{"formula": "uranium nitride chloride", "sg": "P4/nmm", "xc": "OFR2", "largest spin moment on one atom [μB]": 1.943}
{"formula": "SrPbLa2CoTe2O12", "sg": "R3", "case": "in the BaSrLa2CoTe2O12 lattice", "xc": "PBEsol", "magnetic moment [μB per atom]": 0.16}
{"formula": "C4H6N6S3", "sg": "C2/c", "xc": "HSE06+D3", "mean distance from the S site to its first shell of neighbours [Å]": 1.476}
{"formula": "CoNi2Pd", "sg": "P4/mmm", "xc": "MACE-MPA-0 (machine-learned potential)", "lowest optical phonon at the zone centre (negative if imaginary) [cm⁻¹]": 114.2}
{"formula": "Mn6C2O", "sg": "P42/mnm", "xc": "r2SCAN+rVV10", "volume [Å³ per atom]": 10.9}
{"formula": "PtPd2In", "sg": "P4/mmm", "xc": "HSE06", "remark": "doubtful: it includes the strain energy of another functional's geometry", "formation energy [eV per atom]": -0.58}
{"formula": "Ni2AuTe6", "sg": "P-31m", "xc": "HISS+SOC", "computed band gap [eV]": 0.00}
{"formula": "NaAlSi", "sg": "P4/nmm", "case": "(001) plane strained biaxially by -1%", "xc": "PBEsol", "volume [Å³ per atom]": 20.2, "experimental value": "unstrained NaAlSi (P4/nmm): volume 21.03 Å³/atom (diffraction)"}
{"formula": "Sr2Ca2Sb2S", "sg": "I4/mmm", "xc": "PET-OMAD-S (machine-learned potential)", "remark": "without LO-TO splitting", "highest zone-center phonon [cm⁻¹]": 415}
{"formula": "Pb3MgS4", "sg": "P4/mmm", "case": "+3% (001) biaxial strain, out-of-plane dimension fixed", "xc": "SCAN", "computed band gap [eV]": 0.73}
{"formula": "CuZr", "sg": "Cm", "xc": "PBEsol", "shortest distance from Cu to another atom [Å]": 2.516}
{"formula": "LaGdNi4Ga2", "sg": "P-6m2", "case": "at 12 gigapascals", "xc": "r2SCAN", "magnetic moment [μB per atom]": 0.89}
{"formula": "WCrSi3C5", "sg": "P3m1", "case": "on the lattice of WTiSi3C5", "xc": "PBEsol", "magnetic moment [μB per atom]": 0.15}
{"formula": "C7H8Cl2O4", "sg": "C2", "case": "at 2 GPa", "xc": "rev-vdW-DF2", "remark": "doubtful", "hole mass (harmonic mean over directions) [m_e]": 8.129}
{"formula": "ordered Ga0.875Al0.125Se0.625S0.375", "sg": "P3m1", "case": "shear strain of +2.25% between the [1-100] and [11-20] directions", "xc": "HSE06+D3", "mean distance to the nearest neighbour [Å]": 2.399, "shortest distance from Se to its first shell of neighbours [Å]": 2.417, "longest distance from Se to its first shell of neighbours [Å]": 2.445}
{"formula": "Cr2Ir3", "sg": "I4/mmm", "xc": "SevenNet-l3i5 (machine-learned potential)", "shear modulus (Hill average) [GPa]": 120.3, "Young's modulus (Hill average) [GPa]": 316.9, "elastic constant C11 [GPa]": 491.0, "elastic constant C12 [GPa]": 150.4, "elastic constant C13 [GPa]": 252.6, "elastic constant C33 [GPa]": 323.7}